DFT results

Task: estimate the r2SCAN+rVV10 result for Sb2S2Se in No. 166 (-2.25% biaxial strain in the (0001) plane, other dimensions held).
Answer: calculated minimum direct band gap 0.555 eV
Experimentally, Sb2S2Se (alloy, Pnma) has a band gap of 1.42 eV (film, optical transmission).

Task: estimate the HSEsol result for BiCoS in No. 31.
Answer: average volume per atom 17.5 Å³ per atom

Q: What does PET-MAD-S 1.6 (machine-learned potential) give for magnesium indium selenide in No. 121 (-0.8% biaxial strain in the (110) plane)?
A: The strain energy is 0.860 meV atom⁻¹ and the average in-plane stress (tensile positive) is -0.598 GPa.

Q: What does HISS give for Sn3Ga3Au2CuZr3 in No. 2 (-3% biaxial strain in the (010) plane)?
A: The calculated band gap E_g is 0.00 eV.

Q: What does rMS-RPBEl give for PbCo2Sc in No. 225?
A: The heat of formation is -0.14 eV atom⁻¹.

Q: What does LDA give for Al4Ga3Ca in No. 123?
A: The near-Fermi-level density of states (DOS, window half-width ≈ 0.2 eV) is 0.298 states/eV per atom.

Task: estimate the mBEEF result for Au2Ba in No. 191 (remark: doubtful).
Answer: near-Fermi-level density of states (DOS, window half-width ≈ 0.2 eV) 0.373 states/eV per atom and mean magnitude of the group velocity on the Fermi surface 5.789 10⁵ m/s

Q: What does DD-r2SCANH give for AlGa2BN4 in No. 111 (-0.75% biaxial strain in the (001) plane)?
A: The calculated minimum direct band gap is 4.796 eV.

Task: estimate the r2SCAN+D4 result for Sr2Ag2PSb in Amm2.
Answer: average volume per atom 25.7 Å³ per atom

Q: What does PBEsol give for kesterite-type ZnCu2GeTe4 (-1% uniaxial strain along [100])?
A: The strain energy is 0.330 meV atom⁻¹ and the uniaxial stress (+ tensile, − compressive) is -0.405 GPa.

Q: What does HSE06 give for InLuB2O6 in No. 148?
A: The hole effective mass (harmonic mean over directions) is 1.478 m₀ and the mixing energy relative to LuBO3 and InBO3 in the R-3c structure is -0.445 meV atom⁻¹.

Q: What does PET-OMat-S+D3(BJ) (machine-learned potential) give for Bi2VSbO8 in I-4 (remark: doubtful: the cell and its end members may not have kept one structure)?
A: The mixing energy relative to BiVO4 and BiSbO4 in the I41/a structure is 13.37 meV atom⁻¹.